Co7 Ir3 in P3m1, 5 GPa; DFT (r2SCAN); cell volume per atom: 11.9 Å^3/atom
ZrGeO4 in P2/c; DFT-PBEsol; cell volume per atom: 12.3 Å^3/atom [measured: ZrGeO4 (I41/a): volume = 10.41 Å³/atom (diffraction)]
chalcopyrite CuInSe₂, -3% [001] uniaxial strain; DFT-PBEsol; cell volume per atom: 24.0 Å^3/atom [measured: unstrained CuInSe2 (I-42d): volume = 24.24 Å³/atom (diffraction)]
Hf1 O8 Sn3 in Pmmm; MACE-MPA-0 (machine-learned potential); cell volume per atom: 12.6 Å^3/atom